Calculated properties

| formula | space group | system | observed | functional | remark | result |
|---|---|---|---|---|---|---|
| cubic AlY₃ | Pm-3m, no. 221 | - | - | LDA | - | E_f -0.2 eV/atom |
| trigonal ordered W₀.₅Mo₀.₅S₁.₇₅Se₀.₂₅ | P3m1, no. 156 | - | - | HSE06+D3(BJ) | - | average volume per atom 17 Å³/atom |
| tetragonal GaCuAg₄As | P4/mmm, no. 123 | same cell size and shape as Pd₄CuGaAs | - | PBEsol | - | electronic density of states near the Fermi level (within about 0.2 eV) 0.292 states/eV per atom |
| tetragonal beryllium telluride | P4₂/mnm, no. 136 | - | - | HSE06 | doubtful: it includes the strain energy of another functional's geometry | ΔE relative to the ZB phase 68.18 meV atom⁻¹ |
| tetragonal ScCaP | P4/nmm, no. 129 | - | - | LDA | - | electronic density of states near the Fermi level (within about 0.2 eV) 1.090 states/eV per atom |
| SrLa2Ga3 | P4/mmm | - | - | MACE-MPA-0 (machine-learned potential) | without LO-TO splitting | ω_max(Γ) 129 cm-1 |
| tetragonal ordered Cd₀.₆Mg₀.₄Se₀.₂Te₀.₈ | I-4m2, no. 119 | at 1 GPa | - | PBEsol | - | average volume per atom 32 Å³/atom |
| orthorhombic PtSi | Pnma | -1.5% biaxial strain in the (100) plane | - | SevenNet-l3i5 (machine-learned potential) | - | lowest zone-center optical phonon frequency (negative if imaginary) -38.06 cm-1 |
| Ag2BrCl | Cmmm | - | - | PBEsol | - | average volume per atom 28 Å³/atom |
| hexagonal W₃Ti₂C₂N₃ | P-6m2, no. 187 | - | - | MACE-MPA-0 (machine-learned potential) | - | lowest zone-center optical phonon frequency (negative if imaginary) 51.78 cm-1 |
| orthorhombic ordered Al₀.₂₅Sc₀.₂₅In₀.₅N | Cmmm, no. 65 | - | - | r2SCAN+D3(BJ)-ATM+SOC | - | E_f -0.8 eV/atom |
| trigonal La₂CaTe₃ | P-3m1, no. 164 | shear strain of +3.6% between the [0001] and [1-100] directions | - | WC | - | electronic density of states near the Fermi level (within about 0.2 eV) 0.503 states/eV per atom |
| tetragonal RuY₂Si | P4/mmm, no. 123 | - | - | PBEsol | - | incompressibility 101 GPa |
| hexagonal AlHfTi₆ | P-6m2, no. 187 | - | - | optB88-vdW | - | electronic density of states near the Fermi level (within about 0.4 eV) 1.174 states/eV per atom; formation energy referenced to the P63/mmc phases of Ti₃Al and Ti₃Hf 63.07 meV atom⁻¹ |
| YAlO3 | Imma | - | YAlO3 (P63/mmc): volume = 12.34 Å³/atom (diffraction) | r2SCAN | - | average volume per atom 10 Å³/atom |
| Ba2CaSb2 | P-3m1 | - | - | HSE12s | - | computed lowest direct band-gap energy E_dir 0.983 eV |